orthorhombic ordered Ta0.5Nb0.5TiSi2 (Pmmm), at 2.5 GPa
functional: r2SCAN
cell volume per atom: 15 Å³ per atom

tetragonal ordered W0.75Mo0.25O3 (P4)
functional: PBE
cell volume per atom: 14 Å³ per atom

monoclinic Cd1 O2 Sn1 (P2_1/m)
functional: rev-vdW-DF2
cell volume per atom: 17 Å³ per atom

tetragonal ordered Zn0.5Hg0.5Te (P-4m2)
functional: LDA
cell volume per atom: 31 Å³ per atom

tetragonal Ag1 F1 S1 Sr1 (P4/nmm), -3.6% uniaxial strain along [001]
functional: PBEsol+D3(BJ)
cell volume per atom: 17 Å³ per atom

triclinic Cr2 O8 P2 Sr1 (P1)
functional: PBE+U
cell volume per atom: 14 Å³ per atom

rhombohedral Cd1 Co1 Te2 (R3m)
functional: PET-OMat-S (machine-learned potential)
remark: not the ground state
cell volume per atom: 31 Å³ per atom

orthorhombic ordered PbS0.25Se0.375Te0.375 (Pmm2), -1% uniaxial strain along [001]
functional: LDA
cell volume per atom: 28 Å³ per atom

rhombohedral Al1 In1 O3 (R3c), -1% uniaxial strain along [1-100]
functional: PBEsol
cell volume per atom: 10 Å³ per atom

In2AlAs3 (Cc)
functional: PBE
cell volume per atom: 27 Å³ per atom

trigonal ordered Hg0.5Zn0.5Se (P3m1), at 1 GPa
functional: LAK
cell volume per atom: 27 Å³ per atom

cubic Ce1 Mg1 (Pm-3m)
functional: PET-OMat-S (machine-learned potential)
cell volume per atom: 28 Å³ per atom
observed: volume = 29.61 Å³/atom (diffraction)

orthorhombic Co2 Pt1 Ru1 Si8 (Pmm2)
functional: PET-OMat-S (machine-learned potential)
cell volume per atom: 14 Å³ per atom

cubic MgO2
functional: PBE
cell volume per atom: 10 Å³ per atom

CsKHfF6 (P3m1)
functional: PBE
cell volume per atom: 19 Å³ per atom

HfZr3S8 (P-4m2), at 3 GPa
functional: PBEsol
cell volume per atom: 19 Å³ per atom